DFT results

Compound, Symmetry, System, Functional, Remark, Result, expt.
CuAsSe4, C2/m, -, PET-OMAD-S (machine-learned potential), -, V/N 19.6 Å³/atom, -
V7Ni, Im-3m, -, r²SCAN, -, DOS near E_F (about ±0.2 eV) 1.212 states/eV per atom; Hill-averaged shear modulus G_H 35.57 GPa; Young's modulus (Voigt–Reuss–Hill average) 100.7 GPa; second-order elastic constant C11 310.1 GPa; second-order elastic constant C12 145.3 GPa; second-order elastic constant C44 18.64 GPa, -
Al5N3As2, I4/mmm, -, PBEsol, -, V/N 13.0 Å³/atom, -
TiPt2S6, P-31m, -, r2SCAN+rVV10, -, ΔH_f -0.80 eV atom⁻¹, -
SrLu2HfO6, R-3, +2% biaxial strain in the (0001) plane, HSE06, -, out-of-plane strain normal to (0001) -1.014 %, -
YRuPO, P4/nmm, -0.5% biaxial strain in the (001) plane, r²SCAN, -, cell length a 3.945 angstrom; cell parameter along the c axis 7.978 angstrom; theoretical density 6.338 g/cm3; average nearest-neighbour interatomic distance 2.275 angstrom; shortest Ru–neighbor distance in the first coordination shell 2.306 angstrom; longest Ru bond length in the first coordination shell 2.306 angstrom, -
Nb2W4C3N3, P3m1, -, PET-OMat-S (machine-learned potential), without LO-TO splitting, highest-frequency Γ mode without LO–TO splitting 715 1/cm, -
Au2AgSn4, R-3m, -, r²SCAN, -, "second-order elastic constant C33 111.1 GPa; second-order elastic constant C44 17.97 GPa; Poisson's ratio from the Hill-averaged bulk and shear moduli 0.407; aggregate compressional wave velocity V_P 3.144 km s⁻¹; speed of sound (shear waves, polycrystal) 1.247 km s⁻¹; θ_D from elastic constants 145.9 K", -
scheelite-type PbWO4, I41/a, +1% uniaxial strain along [001], PBEsol, -, "harmonic mean of the directional hole effective masses 1.423 m_0; E(ε) − E(0) 0.213 meV per atom; σ (uniaxial, tension positive) 0.641 GPa", -
Ba2La2O5, P4/mmm, on the lattice of Ba2Y2O5, TM, -, theoretical bandgap 1.84 eV, -
cotunnite hafnium dioxide, -, +2% uniaxial strain along [010], SCAN, -, photon energy at which the absorption coefficient reaches 10 μm⁻¹ 5.575 eV; reflectance at 589 nm 16.16 %; n(589 nm) 2.344; extinction coefficient κ (λ = 589 nm) 0.000; n(193 nm) 3.317; extinction coefficient κ (λ = 193 nm) 0.703, unstrained HfO2 (phase not stated): refractive index = 1.95 (infrared)
Al2Ga2Sb3As, P3m1, -, r²SCAN, -, theoretical density 4.780 g/cm3; average nearest-neighbour interatomic distance 2.584 angstrom; cell length a 4.253 angstrom; cell parameter along the c axis 14.05 angstrom; avg. NN distance at the Sb site (4 neighbors) 2.641 angstrom, -
HfTiSSe3, Pm, +1.5% shear strain between [010] and [100], rev-vdW-DF2, -, DOS near E_F (about ±0.2 eV) 0.182 states/eV per atom; E(ε) − E(0) 0.223 meV per atom; shear stress τ 0.209 GPa, -
C5FeS5, C2/c, -, LDA, -, m_e* 3.31 m_0, -
TaNi7, Fm-3m, on the lattice of CrNi7, r²SCAN, -, DOS near E_F (about ±0.2 eV) 0.841 states/eV per atom; electron spin polarization in an energy window around E_F -68.74 %; largest local spin magnetic moment μ_spin 0.928 μ_B, -
Mg4NiRhFe2Sb4, I222, -, HISS, -, theoretical bandgap 0.00 eV, -
Ba2Sr2Se3Te, I4/mmm, at 2 GPa, TM, -, m_e* 0.38 m_0, -
CuCd2GaS4, I-42m, -, PET-MAD-S 1.6+D3(BJ) (machine-learned potential), -, V/N 21.5 Å³/atom, -
Ga6P2AsSb3, P3m1, -, PBEsol, -, lowest ω_opt(Γ) (< 0 if imaginary) 30.52 1/cm, -
GdOH, R-3m, +1.5% biaxial strain in the (0001) plane, PBEsol, -, V/N 13.2 Å³/atom, -
Ba2AuP, R3m, -, r²SCAN, -, ΔH_f -1.03 eV atom⁻¹, -
GaBN2, P3m1, -, PET-MAD-S 1.6 (machine-learned potential), -, V/N 8.6 Å³/atom, -
MnFe5Ni6, Cmmm, -, PBEsol+DMFT, -, maximum dynamically screened moment of a d shell in the paramagnetic state 3.076 μ_B; maximum instantaneous local moment of a d shell 3.361 μ_B, -
Hf2PtGe, P21/m, +1% biaxial strain in the (001) plane, PET-OMat-S (machine-learned potential), -, E(ε) − E(0) 1.228 meV per atom; mean in-plane stress (negative in compression) 1.447 GPa, -
CeOI2, R3m, -, rev-vdW-DF2, -, V/N 27.2 Å³/atom, -
Ge3Bi2Te6, R-3m, -, rev-vdW-DF2, -, theoretical E_g (direct) 0.549 eV, "band gap = 0.24 eV (0 K, intrinsic conductivity against temperature)"
CoC4N2H4Br2, Cmmm, -, HSE06, -, largest local spin magnetic moment μ_spin 2.667 μ_B, -
Mn4SnC2As, P-6m2, -, LDA, not the ground state, magnetic moment 0.72 μB/atom, -
A15 Nb3Ir, -, +1.2% biaxial strain in the (111) plane, MACE-MPA-0 (machine-learned potential), -, E(ε) − E(0) 4.692 meV per atom; mean in-plane stress (negative in compression) 3.598 GPa, -
Sr4CdS5, I4/mmm, -, r²SCAN, -, θ_D from elastic constants 325.7 K, -
NbW7, P4/mmm, +2.4% uniaxial strain along [110], r²SCAN, -, V/N 16.3 Å³/atom, -
Hf3Sc3Ru4Ir2, P4/mmm, -, r²SCAN, -, V/N 16.7 Å³/atom, -